Simulation summary

* body-centered cubic Ta, at 1.5 GPa: revPBE calculated E$_{gap}$ 0.0 eV [experiment: Ta (Im-3m) at ambient pressure: band gap 0 eV (a metal, no gap)]
* cubic CsBr in #221, on the lattice of CsCl: HSE06@PBE calculated E$_{gap}$ 5.7 eV [experiment: unstrained CsBr (CsCl type, Pm-3m): band gap 7.3 eV (mostly low-temperature values)]
* Ag3Sb in P-3m1: GGA-PBEsol c-axis resistivity due to electron-phonon scattering at room temperature 11.65 micro-ohm cm, electron-phonon mass enhancement parameter λ 0.583, mean free path l$_{e}$ of conduction electrons at room temperature 11.30 nm [experiment: Ag3Sb (phase not stated): resistivity 108 μΩ cm]
* trigonal Al$_{2}$BP$_{3}$ in #156, -2.4% biaxial strain in the (0001) plane: GGA-PBEsol lowest q = 0 optical phonon frequency ν$_{opt}$ (minus sign if imaginary) 84.51 cm-1, isotropic average of the lattice thermal conductivity tensor at room temperature 39.54 W m⁻¹ K⁻¹, κ$_{ph}$(300 K) perpendicular to the c axis 41.73 W m⁻¹ K⁻¹, c-axis lattice thermal conductivity at room temperature 35.17 W m⁻¹ K⁻¹, average lattice thermal conductivity of the isotopically pure crystal at room temperature 39.79 W m⁻¹ K⁻¹
* B2 ScCu in Pm-3m: GGA-PBEsol cell volume per atom 17 Å³ per atom [experiment: volume 17.26 Å³/atom (diffraction)]
* K in Im-3m, +2% uniaxial strain along [110]: MACE-MPA-0 (machine-learned potential) cell volume per atom 75 Å³ per atom [experiment: unstrained K (Im-3m): volume 72.23 Å³/atom (78 K, diffraction)]
* trigonal BeZnS$_{2}$ in #156, +1% uniaxial strain along [0001]: WC cell volume per atom 17 Å³ per atom
* CuPt-ordered InGaP$_{2}$ in #160: GGA-PBEsol calculated E$_{gap}$ 0.7 eV [experiment: band gap 1.8 eV (CuPt-ordered, 298 K, spontaneously ordered sample, approximate value)]